{"formula": "hexagonal Mn12 P7 Th2", "sg": "P-6, No. 174", "xc": "r2SCAN+rVV10", "magnetic moment per atom [Bohr magnetons per atom]": 0.00}
{"formula": "beta-lithium gallate", "case": "neutral O-site vacancy, oxygen-rich environment", "xc": "HSE", "E_f [eV]": 4.46}
{"formula": "monoclinic Nb1 O6 Ti1 Y1", "sg": "P21/c, No. 14", "case": "(001)-oriented surface", "xc": "r²SCAN", "γ_surf [J/m2]": 1.14}
{"formula": "Zn3P2S8", "sg": "C2", "xc": "r²SCAN", "mass per unit volume [g cm⁻³]": 2.93, "energy relative to competing phases [meV per atom]": 114, "atomisation energy per atom [eV atom⁻¹]": 3.15}
{"formula": "rhombohedral In2 Mg1 N2", "sg": "R-3m, No. 166", "xc": "HSE06 with spin-orbit coupling", "theoretical band-gap energy [eV]": 1.06}
{"formula": "orthorhombic iridium monosilicide", "case": "(011)-oriented surface", "xc": "the study of adsorption in the RPA (on RPBE's orbitals and structures)", "RPA site-preference energy of CO (top minus best other site) [eV]": -0.26}
{"formula": "BaZnF4", "sg": "Cmc21", "xc": "r²SCAN", "magnetic moment per atom [Bohr magnetons per atom]": 0.00}
{"formula": "tetragonal Mg2 Mo1 O4", "sg": "P4122, No. 91", "case": "(110)-oriented surface", "xc": "r2SCAN+U", "ionisation energy [eV]": 4.26}
{"formula": "monoclinic Ag8 Ge4 Hg3 Mo1 O16", "sg": "C2, No. 5", "xc": "r²SCAN", "magnetic moment per atom [Bohr magnetons per atom]": 0.00}
{"formula": "rhombohedral Al1 Zn3 Zr2", "sg": "R-3m, No. 166", "xc": "GGA-PBEsol", "mass per unit volume [g cm⁻³]": 6.86, "energy relative to competing phases [meV per atom]": -1, "D(EF) [per eV per atom]": 0.88}
{"formula": "tetragonal Cd1 Pd4 Si2", "sg": "P42/mnm, No. 136", "xc": "r²SCAN", "G [GPa]": 40, "Young's modulus E [GPa]": 109}
{"formula": "tetragonal La2 Sb1 Te3", "sg": "P4/nmm, No. 129", "case": "neutral Te-site vacancy", "xc": "r2SCAN+rVV10", "change in net magnetic moment per vacancy [μB]": 0.00}
{"formula": "triclinic Ag12 Al11 S12 Sb1 Se12", "sg": "P1, No. 1", "xc": "r2SCANh", "theoretical band gap with SOC [eV]": 2.24, "mass per unit volume [g cm⁻³]": 4.55, "energy relative to competing phases [meV per atom]": 33}
{"formula": "rhombohedral Co1 Fe4 Ge2", "sg": "R-3m, No. 166", "xc": "r²SCAN", "magnetic moment per atom [Bohr magnetons per atom]": 1.59}
{"formula": "tetragonal Ba1 Cu1 Sb2", "sg": "P4/nmm, No. 129", "case": "(100)-oriented surface", "xc": "r2SCAN+rVV10", "γ_surf [J/m2]": 0.65}
{"formula": "monoclinic Ag3 Rb1 Te2", "sg": "C2/m, No. 12", "case": "(001)-oriented surface", "xc": "r2SCAN+rVV10", "electron affinity at the semilocal level [eV]": 2.11, "semilocal ionisation potential IP = E_vac − EV [eV]": 2.73}
{"formula": "rhombohedral Li3 O8 V5", "sg": "R-3m, No. 166", "xc": "HSE", "theoretical minimum direct band gap [eV]": 1.13}
{"formula": "triclinic Lu4 O26 S4 Te4", "sg": "P-1, No. 2", "xc": "r²SCAN", "G [GPa]": 27, "Young's modulus E [GPa]": 63}
{"formula": "rhombohedral Cu1 Ge64", "sg": "R-3m, No. 166", "xc": "r²SCAN", "G [GPa]": 45, "Young's modulus E [GPa]": 111}
{"formula": "tetragonal Ge1 In2 Te1", "sg": "I-42d, No. 122", "xc": "r2SCAN+rVV10", "mean atomic volume [Å³/atom]": 32.2}
{"formula": "hexagonal B1 Co4 Sm1", "sg": "P6/mmm, No. 191", "xc": "r²SCAN", "mass per unit volume [g cm⁻³]": 8.76, "energy relative to competing phases [meV per atom]": 60, "D(EF) [per eV per atom]": 0.53}
{"formula": "monoclinic Cu2 S2 Se2 Si1 Zn1", "sg": "C2, No. 5", "case": "(100)-oriented surface", "xc": "HSE06, as a correction to r2SCAN+rVV10", "HSE06 electron affinity [eV]": 3.14}
{"formula": "trigonal ordered Mg0.8Cd0.2Se", "sg": "P3m1, No. 156", "case": "neutral Cd-site vacancy, cadmium-rich environment", "xc": "r2SCAN+rVV10", "E_f [eV]": 3.81}
{"formula": "tetragonal Cu5 Pd4", "sg": "I4/mmm, No. 139", "xc": "r²SCAN", "mean atomic volume [Å³/atom]": 13.1}
{"formula": "rhombohedral silver niobate (AgNbO3)", "sg": "R3c, No. 161", "xc": "HSE", "theoretical band-gap energy [eV]": 3.70, "observed": "AgNbO3 (Pbcm): band gap 2.8 eV (polycrystal, UV-vis absorption)"}
{"formula": "tetragonal Mg1 Si1 Te4 Tl2", "sg": "I-42m, No. 121", "xc": "r²SCAN", "ΔEf [eV atom⁻¹]": -0.49}
{"formula": "NdIrI", "sg": "R-3m", "xc": "rev-vdW-DF2", "crystal elongation from the Wulff construction": 1, "particle flatness (Wulff model)": 8.92, "fraction of the Wulff shape covered by the predominant {hkl} family [%]": 81, "mean surface energy of the equilibrium morphology [J/m2]": 0.26, "Wadell sphericity of the Wulff polyhedron": 0.47}
{"formula": "tetragonal Ag1 Sc2 Si2", "sg": "P4/mbm, No. 127", "case": "neutral Sc-site vacancy", "xc": "r2SCAN with the RPA's correction", "formation energy of a neutral Sc vacancy including the random phase approximation correction [eV]": 3.65}
{"formula": "Hf2ZrP", "sg": "P42/n", "xc": "r²SCAN", "mean atomic volume [Å³/atom]": 19.2}
{"formula": "orthorhombic gallium monoxide (GaO)", "sg": "Imm2, No. 44", "case": "(110)-oriented surface", "xc": "the study of adsorption in HSE06 (starting from r2SCAN's structures)", "energy of fluorine adsorption with the Heyd–Scuseria–Ernzerhof (HSE06) functional [eV]": 0.58}
{"formula": "trigonal Ca1 F6 Ni2", "sg": "P-31m, No. 162", "xc": "HSE", "theoretical minimum direct band gap [eV]": 6.38}
{"formula": "C3H3O3N7", "sg": "P-1", "case": "(010) surface", "xc": "r2SCAN+rVV10", "ionisation energy [eV]": 6.07}